Calculations on the Pd-Hg compound PdHg (P213, No. 198) with DFT (r2SCAN) yield an enthalpy of formation of -0.15 eV atom⁻¹. Experiment gives PdHg (P4/mmm) a formation enthalpy of -11.3 kcal/mol.

Calculations on the (110) surface of LiSi2N3 (Cmc21) (atoms: as cut) with r²SCAN+rVV10 yield an ionisation energy I at the semilocal level of 5.50 eV and a semilocal EA of -0.20 eV.

Calculations on the (010) surface of CaLaGe3 (Cmcm) with RPBE yield a RPBE E_ads(N2, molecular) of -0.15 eV.

Calculations on the (001) surface of Cs2Zn3S4 (Ibam) with DFT (r2SCAN) yield an Ead (intact H2, r2SCAN) of -0.07 eV.

Calculations on a F(i) center in Co-Al compound CoAl5 (I4/mcm, No. 140) with DFT (r2SCAN) yield a single-atom fluorine binding energy in the host of 3.15 eV, a relaxation volume Ω_rel of an interstitial fluorine atom of 11.1 Å^3 and a total magnetic moment of the cell with one extra F atom relative to the pristine cell of 0.00 Bohr magnetons.

With DFT (r2SCAN), we obtain for the (001) surface of Lu2Co2Al (Immm) a work function of 2.51 eV.

With DFT (r2SCAN), we obtain for Cr2AlB2 (Cmmm) an enthalpy of formation of -0.39 eV atom⁻¹.

Calculations on tantalum dissolved at low concentration in zirconium aluminum carbide Zr3AlC (Cmcm, No. 63) with DFT (r2SCAN) yield a solution energy of Ta relative to its pure element of 0.33 eV, a solution energy of Ta at the solubility limit of 0.33 eV and a Ta solute misfit volume ΔV of -6.2 Å^3.

With r²SCAN+rVV10, we obtain for CdCr2S3Se (Imm2, No. 44) an enthalpy of formation of -0.96 eV atom⁻¹.

With DFT (r2SCAN), we obtain for ScMg2In3 (Cmmm) a calculated density of 5.49 g/cm3, an energy above the convex hull of competing phases of 13 meV per atom, an energy of cohesion of 2.77 eV atom⁻¹ and a N(EF) of 0.41 per eV per atom.

With r²SCAN+U, we obtain for a (1 1 4) slab of cesium vanadium oxide Cs2V5O13 (I4mm, No. 107) (remark: perhaps lowered by a distortion) an E_surf of 0.36 J m⁻².

Calculations on Mg16S7SeTe8 (I-4, No. 82) with HSEsol yield an enthalpy of formation of -1.26 eV atom⁻¹.

Calculations on the silver zinc fluoride Ag2ZnF4 (Pbam, No. 55) with r²SCAN+rVV10 yield a net spin moment of 0.00 μB per atom.

With r²SCAN+D4, we obtain for 1T-titanium disulfide a net spin moment of 0.00 μB per atom.

With the study of doping limits (r²SCAN+rVV10, against HSE06's band edges), we obtain for copper magnesium tin selenide (Cu2MgSnSe4) (I-4, No. 82) an n-type Fermi-level limit below EC of 0.37 eV and an EF − EV at the p-type doping limit of 0.16 eV.

Calculations on the (011) surface of SnGe3O8 (Immm) with the study of adsorption in HSE06+D4 (starting from r²SCAN's structures) yield a HSE06-D4 adsorption energy of H2O of -1.64 eV.

With r²SCAN+D4, we obtain for the (11-21) surface of BiZr4Te3 (P-6m2) (remark: perhaps lowered by a distortion) an E_surf of 1.16 J m⁻².

With a hybrid's calculation of manganese's light (HSE06 ΔSCF on r²SCAN+U's structure, scaled to measurement), we obtain for the zinc tantalum nitride Zn2TaN3 (Cmc21, No. 36) a Mn²⁺ photoluminescence (PL) energy of 1.384 eV.

Calculations on the lanthanum aluminum selenide La9Al5Se21 (R3, No. 146) with PBEsol, at the ground state's structure yield an estimated EC − E_5d(Ce³⁺) of 0.25 eV.

Calculations on the La-Rh-Ga compound La5RhGa2 (Pbam, No. 55) with revTPSS yield an enthalpy of formation of -0.47 eV atom⁻¹.

Calculations on S2Ta3Te4 (C2/m, No. 12) with DFT (r2SCAN) yield a volume of 26.6 Å³ per atom.

Calculations on strontium thiocyanate (Sr(SCN)2) (C2/c, No. 15) with DFT (r2SCAN) yield a net spin moment of 0.00 μB per atom.

Calculations on Ag2GeO6Te (R3, No. 146) with DD-r²SCANH with spin-orbit coupling yield a lowest direct band-to-band transition energy minus band gap in DD-r2SCANH of 0.02 eV.

With a hydrogen-like model (on r²SCAN+rVV10's band mass), we obtain for an Ag(i) center in GeTe6Ti (C2/m, No. 12) (remark: a hydrogen-like estimate) a donor ionization energy of 0.00 eV and a depth of the deepest CTL from the closest band edge of 0.00 eV.

With r²SCANh, we obtain for the hafnium titanium tin oxide Hf7TiSn8O32 (Fmmm, No. 69) a bandgap calculated with spin–orbit coupling (SOC) of 3.79 eV, a calculated density of 7.88 g/cm3 and an energy above the convex hull of competing phases of 29 meV per atom.

Calculations on the scandium iron silicide ScFe3Si2 (Pmmn, No. 59) with DFT (r2SCAN) yield a net spin moment of 0.87 μB per atom.

With r²SCAN+rVV10, we obtain for a (0 0 1) slab of niobium sulfide Nb3S2 (I4/mmm, No. 139) an E_surf of 0.29 J m⁻².

Calculations on the (201) surface of CrO2 (Pnma) with DFT (r2SCAN) yield a work function of 6.16 eV.

With the study of a defect (r²SCAN+rVV10, against HSE06's band edges, with one trapped carrier's self-interaction removed), we obtain for a Sb(Se) center in mercury zinc selenide HgZn3Se4 (Pmn21, No. 31) a formation energy of the defect with the Fermi level at mid-gap, under growth conditions that favour it of 1.74 eV and a ΔHf of the defect at EF = E_VBM + Eg/2 on its energetically preferred site, in its most favorable growth limit of 1.74 eV.

With DFT (r2SCAN), we obtain for Ge2N3Na (Cmc21, No. 36) an enthalpy of formation of -0.33 eV atom⁻¹.

Calculations on a neutral In vacancy in ZnIn2Te4 (I-4) with r²SCAN+rVV10 yield a change in net magnetic moment per vacancy of 1 Bohr magnetons.

Calculations on the barium lutetium oxide Ba3Lu4O9 (R3, No. 146) with an optimally tuned hybrid with spin-orbit coupling yield a computed electronic band gap of 5.78 eV. Experiment gives it a band gap of 5.64 eV (powder, diffuse reflectance).